Our DFT code (r²SCAN) predicts that 10^15 cm⁻³ N-doped Cu2O from growth at 700 °C and anion share 1 has a base-10 logarithm of the hole concentration per cm³ of 19.39, a log₁₀ of the concentration of compensating charges in cm⁻³ of 14.71 and a thermodynamic supersaturation of -0.176 eV.
GGA-PBEsol gives Ir3Y2Si (No. 194) a volumetric mass density of 12.75 g/cm^3 and a DOS(EF) of 0.57 per eV per atom.
r²SCAN+rVV10 gives the α-GeS(011) surface a semi-local DFT ionization potential (IP) of 5.45 eV and an E_vac − E_CBM (semilocal DFT) of 4.22 eV. Experiment gives GeS (Pnma) an electron affinity of 4.11 eV (photoemission ionisation energy minus band gap). Experiment gives GeS (orthorhombic (GeS-type, Pnma)) an ionisation energy of 5.7 eV (photoemission).
VASP (PBEsol) predicts that ZnSe with 48% ZnS, doped with 10^17.55 cm⁻³ Li and 10^16 cm⁻³ Cl, grown at 1000 °C with anion share 1 has a base-10 logarithm of the hole concentration per cm³ of 17.77, a log₁₀ of the solubility C_sol in cm⁻³ of 20.76 and a thermodynamic supersaturation of -0.471 eV.
r²SCAN predicts that Ga3Ir5B2 (No. 127) has a net magnetic moment μ of 0.00 Bohr magnetons per atom.
r²SCAN gives PON (No. 119) a clamped-ion dielectric constant ε∞ for polaron modeling of 2.87, a static relative permittivity εs entering the polaron model of 5.7 and a mean longitudinal optical phonon energy ħω_LO of 117 meV.
r²SCAN predicts that NdNiSn2 (Cmcm) has a formation energy per atom of -0.55 eV/atom.
r²SCAN predicts that Al2PdLa (No. 63) has a net magnetic moment μ of 0.00 Bohr magnetons per atom.
GGA-PBE gives AlRuU (No. 189) a formation energy per atom of -0.36 eV/atom.
r²SCAN gives Li2PdPb (F-43m) an average volume per atom of 16.9 A^3/atom.
HSE (33% exact exchange) with Kumagai-Oba correction predicts that ZnTe, doped with 10^17.9 cm⁻³ P, grown at 750 °C with anion share 0.55 has an acceptor energy level of 0.0447 eV.
Our DFT code (PBEsol) predicts that Al2O3: α-Al2O3 with 1 C and 2 H added, structure a99193 has an energy change from the start of -6.24 eV.